First-principles data

Compound & Space group & Case & Functional & Remark & Heat of formation [eV per atom] & experiment \\
\hline
VBaF$_{6}$ & R$\bar{3}$m & - & r²SCAN & - & -3.63 & - \\
RhNi$_{3}$Ta$_{2}$ & Amm2 & - & MACE-MPA-0 (machine-learned potential) & - & -0.35 & - \\
InCuAg$_{4}$ & P3m1 & - & AM05 & doubtful: it includes the strain energy of another functional's geometry & 0.09 & - \\
Ge3Si3C2 & Pm & - & PBEsol & - & 0.49 & - \\
ZnRu$_{4}$Ti$_{5}$ & P4/mmm & - & r2SCAN+rVV10 & doubtful: it includes the strain energy of another functional's geometry & -0.72 & - \\
Os$_{2}$RuP$_{12}$ & P$\bar{1}$ & - & PET-OMAD-S (machine-learned potential) & - & -0.47 & - \\
Ti2CoPd & P4/mmm & - & PBEsol & - & -0.48 & - \\
NiCoCaSi$_{2}$ & I$\bar{4}$m2 & - & PBEsol & - & -0.67 & - \\
Ag2SiSTe2 & Cmc21 & - & PET-OMAD-S (machine-learned potential) & - & -0.10 & - \\
IrNiCu4 & P4/mmm & - & PBEsol & - & 0.10 & - \\
PtCo & P4/nmm & - & r²SCAN & - & -0.09 & PtCo (P4/mmm): formation enthalpy -25 kJ/mol (thermochemical compilation) \\
LuYCsBr$_{7}$ & Amm2 & - & AM05 & - & -1.86 & - \\
Sn$_{3}$In$_{5}$Au$_{2}$Cu$_{2}$ & Fmm2 & - & PBEsol & - & -0.13 & - \\
Al$_{7}$Nb$_{4}$Ta$_{2}$ & R$\bar{3}$m & - & PBEsol & - & -0.29 & - \\
SiSSe & P2$_{1}$/c & - & r2SCAN+D3(BJ) & - & -0.66 & - \\
ordered ZrI$_{2.5}$Cl$_{0.5}$ & Amm2 & - & rVV10 & - & -1.41 & - \\
WTa$_{2}$Zr$_{2}$C$_{5}$ & C2/m & - & vdW-DF3-opt2 & doubtful: it includes the strain energy of another functional's geometry & -0.67 & - \\
OsMo$_{2}$Te$_{4}$ & P$\bar{1}$ & - & r²SCAN & - & -0.30 & - \\
CrTe$_{2}$I & C2/m & nanosheet, layer number N = 1 & HSE06+D3(BJ) & doubtful: it includes the strain energy of another functional's geometry & -0.42 & - \\
NaCsSb & I4/mmm & - & PET-MAD-S 1.6 (machine-learned potential) & - & -0.55 & - \\
Ti3Sb & Pm-3m & - & PET-OMAD-S (machine-learned potential) & - & -0.40 & - \\
Ti3TaNb2Ge4 & Amm2 & - & OFR2 & doubtful: it includes the strain energy of another functional's geometry & -0.59 & - \\
BeSeO & P2$_{1}$3 & - & HSE06 & - & -0.68 & - \\
Ba2PN3 & Cmcm & - & SCAN & doubtful: it includes the strain energy of another functional's geometry & -1.08 & - \\